First-principles data

rev-vdW-DF2 predicts that NbWTe4 (P-6m2) (+1% uniaxial strain along [1-100]) has a density of states within about 0.2 eV of the Fermi level of 0.578 states/eV per atom, an energy relative to the unstrained cell of 0.712 meV/atom and a uniaxial stress, positive in tension of 1.005 GPa.
PBEsol gives the Cu-In compound CuIn₂ (P3̄m1) (at a pressure of 2 GPa) a lowest optical phonon at the zone centre (negative if imaginary) of 63.02 cm⁻¹.
LDA gives Ni2H (R-3m) (spins ferromagnetic) a largest spin moment on one atom of 0.119 μB.
MEAM (force field) predicts that B2 NiTi has a volume of 13 Å³/atom. When NiTi (P21/m) is measured, the volume is 13.69 Å³/atom (diffraction).
PBEsol predicts that Mg3Zn3Al4N8 (C2) (+3% uniaxial strain along [010]) has a volume of 11 Å³/atom.
PBEsol gives Zr₂As₃Se (P4mm) a density of states within about 0.2 eV of the Fermi level of 0.217 states/eV per atom.
PBE gives aluminum lutetium tantalum oxide (AlLuTa₂O₈) (P2) a formation energy of -3.1 eV/atom.
LDA gives demicheleite-(I) (bismuth sulfide iodide) (Pnma) (-3% uniaxial strain parallel to [100]) an energy relative to the unstrained cell of 3.939 meV/atom and a uniaxial stress, positive in tension of -1.486 GPa.
PBE gives molybdenum monocarbide (MoC) (P6₃/mmc) (at a pressure of 10 GPa) a volume of 10 Å³/atom.
PBE+U predicts that indium zinc vanadium oxide (InZnVO₄) (P222₁) has a net magnetic moment of 0.1 μB/atom.
PBE gives the Ta-Zn-Sn compound Ta₂ZnSn (Pmmm) (remark: without LO-TO splitting) a highest zone-center phonon frequency of 193 cm-1.
PBEsol predicts that a sheet of Bi3In2GaSe6Te3 (remark: doubtful) has an ionization energy of 5.0 eV.